According to PBEsol, a (001) slab of NbPdSi (space group Pnma) (11.1 Å thick layer) has a DOS within ~0.2 eV of E_F of 0.673 states/eV per atom. At the PBEsol level, Cd4P6ICl (space group C2) shows a direction-averaged hole mass m_h (harmonic mean) of 0.507 m₀, a Hill-averaged shear modulus G_H of 25.70 GPa, a Young's modulus E in the Hill approximation of 65.78 GPa, a highest zone-center phonon frequency of the computed cell of 462.5 cm-1, an energy relative to the composition-weighted average of Cd2P3I and Cd2P3Cl in their C2/c forms of 3.444 meV/atom and a Voigt-Reuss-Hill Poisson ratio ν_VRH of 0.280. According to r2SCAN, As at the S position in PaSO (space group F-43m) (1/8 substitution) has an a-axis length of 6.069 Å, an average nearest-neighbor distance at the 4-coordinate dopant site of 2.737 Å and a per-atom volume change ΔV/V_0 of 2.090 %. At the PBE level, Ta2Nb3Mo (space group P-3m1) (remark: doubtful: it includes the strain energy of another functional's geometry) shows an energy relative to the composition-weighted average of TaNb and NbMo in their Pm-3m forms of 4.033 meV/atom. At the PBE level, the (10-10) surface of wurtzite ZnS (space group P63mc) (9.8 Å film) shows an EA of 3.62 eV. In experiments on ZnS (zincblende, F-43m), the electron affinity is 3.9 eV. At the PBEsol level, a neutral missing O atom (site 2 of 4) in Mg2ZnO3 (space group P-1) (24-atom supercell, referenced to the pure elements) shows a formation energy E_f of 6.02 eV. At the PBE level, a (11-20) slab of ordered Na0.5K0.5Cl (space group R-3m) (8.5 Å thick layer) shows an ionization potential of 6.07 eV. At the PBEsol level, Zn at the Cd position (next to 3 S and 1 Se) in ordered CdS0.5Se0.5 (space group P3m1) (1/18 substitution) shows an a-axis length of 4.194 Å, a lattice parameter c of 6.863 Å, an average nearest-neighbor distance at the 4-coordinate dopant site of 2.401 Å and a per-atom volume change ΔV/V_0 of -1.337 %. At the PET-OMat-S (machine-learned potential) level, a (11-20) slab of Cd3Se2Te (space group P3m1) (6.7 Å thick layer) shows a γ_surf of 0.24 J m⁻². At the PET-OMAD-S (machine-learned potential) level, BaPbGe2 (space group C2/m) shows a formation energy from the elements of -0.30 eV atom⁻¹. According to PBEsol, the (100) surface of Pt2Si (space group I4/mmm) (5.9 Å film) has a ⟨d_NN⟩ of 2.417 Å, a slab thickness between the outermost nuclei of 3.935 Å and a closest atom–atom distance of 2.406 Å. At the MS2 level, a (001) slab of rocksalt tin selenide (11.9 Å thick layer) shows an ionization potential of 4.07 eV. When SnSe (orthorhombic (GeS-type, Pnma)) is measured, the ionisation energy is 4.92 eV ((100) face, XPS secondary cut-off).